Computed values

Task: estimate the r²SCAN result for Ga3VO7 in R3m ((11-20) plane strained biaxially by +2%, remaining dimensions unchanged).
Answer: lowest optical phonon at the zone centre (negative if imaginary) 61.74 cm⁻¹, mean electronic relative permittivity 3.905 and long-wavelength refractive index (mean over directions) 1.976

Q: What does r2SCAN+D3(BJ) give for ordered ReS0.75Se1.25 in P3m1 (with the lattice vectors of W4S3Se5) (remark: without LO-TO splitting)?
A: The top optical phonon is 359 cm-1.

Task: estimate the evGW0@PBEsol result for ordered Ga0.25Al0.75N in P-4m2 ((100) plane strained biaxially by +1%).
Answer: theoretical band gap 4.64 eV
When Ga0.25Al0.75N (alloy, wurtzite, P63mc) is measured, the band gap is 5.25 eV (film, 300 K, deep-UV photoluminescence).

Task: estimate the r²SCAN result for CsMg2Cd2As3 in P4mm.
Answer: lattice constant a 4.505 Å, lattice constant c 10.84 Å, density 4.763 g/cm³ and mean distance to the nearest neighbour 2.825 Å

Q: What does r²SCAN give for Rh4CuAl5 in P4/mmm?
A: The volume is 13.2 Å³/atom.

Task: estimate the PET-MAD-S 1.6 (machine-learned potential) result for AgCu2VSe4 in P-42m.
Answer: shear modulus (Hill average) 12.65 GPa, Young's modulus (Hill average) 33.25 GPa, elastic constant C11 65.15 GPa, elastic constant C12 15.39 GPa, elastic constant C13 12.81 GPa and elastic constant C33 56.47 GPa

Q: What does r²SCAN give for SrPt2ZnAl in I-4m2?
A: The density of states within about 0.2 eV of the Fermi level is 0.389 states/eV per atom, the Drude plasma energy (mean over directions) is 5.635 eV, the Drude plasma energy (in the basal plane) is 5.724 eV, the Drude plasma energy (along c) is 5.453 eV, the resistivity times mean free path, ρλ (mean over directions) is 13.09 10⁻¹⁶ Ω m² and the resistivity times mean free path, ρλ (in the basal plane) is 12.36 10⁻¹⁶ Ω m².

Q: What does DSH give for Ga2AlAs3 in P3m1?
A: The theoretical smallest direct gap is 1.736 eV.

Q: What does vdW-DF3-opt1 give for PtNiCuRu in Pmmm (remark: doubtful: the cell and its end members may not have kept one structure)?
A: The energy of mixing from PtNiCu2 and PtNiRu2 in the P4/mmm structure is 133.0 meV/atom.

Task: estimate the r2SCAN+D3(BJ) result for F (fluorine) in Fmmm (at a pressure of 1 GPa).
Answer: lowest optical phonon at the zone centre (negative if imaginary) -72.47 cm⁻¹

Q: What does r2SCAN+SOC give for WPt in P-1?
A: The energy of formation is -0.14 eV/atom.

Q: What does r²SCAN give for SiS2 (silicon disulfide) in P42/mnm?
A: The density is 2.874 g/cm³, the mean distance to the nearest neighbour is 2.222 Å, the lattice constant a is 5.686 Å, the lattice constant c is 3.295 Å and the mean distance from the S site to its 3 nearest neighbours is 2.325 Å.
Experimentally, SiS2 (orthorhombic, Ibam) has a density of 2.02 g/cm³.

Q: What does HSE give for AgInTe2O8 in C2/m (+3% biaxial strain in the (001) plane, other dimensions held)?
A: The mean distance to the nearest neighbour is 1.872 Å, the shortest distance from Te to its first shell of neighbours is 1.791 Å and the longest distance from Te to its first shell of neighbours is 1.827 Å.

Q: What does SevenNet-0 (machine-learned potential) give for AgZn2InO4 in I-42m (remark: without LO-TO splitting)?
A: The top optical phonon is 529 cm-1.

Task: estimate the r2SCAN+D3(BJ) result for uzonite (tetraarsenic pentasulfide).
Answer: volume 25.2 Å³/atom
When it is measured, the volume is 25.17 Å³/atom (diffraction).

Task: estimate the r²SCAN result for Li2Ba2BiAs in P-6m2.
Answer: volume 30.4 Å³/atom

Task: estimate the GGA-PBEsol result for TaRh2Al in I4/mmm.
Answer: theoretical band gap 0.00 eV

Task: estimate the GGA-PBEsol result for GdY3Ir6Ga2 in R3m.
Answer: volume 17.5 Å³/atom

Q: What does r²SCAN give for ZnCdHgO3 in P1?
A: The bulk modulus is 113 GPa.

Task: estimate the BEEF-vdW result for AgAl3 in Pmmm.
Answer: volume 17.0 Å³/atom

Task: estimate the GGA-PBEsol result for InGa4N3As2 in R3m.
Answer: density of states within about 0.2 eV of the Fermi level 0.123 states/eV per atom

Q: What does HSE give for Be2Cd3STe4 in Imm2?
A: The theoretical band gap is 1.81 eV.

Q: What does GGA-PBEsol give for MgCu2SiS2Se2 in Fmm2?
A: The lowest optical phonon at the zone centre (negative if imaginary) is 59.57 cm⁻¹.

Q: What does SOGGA give for In4P3Sb in Amm2 (+0.75% biaxial strain in the (100) plane)?
A: The volume is 27.5 Å³/atom.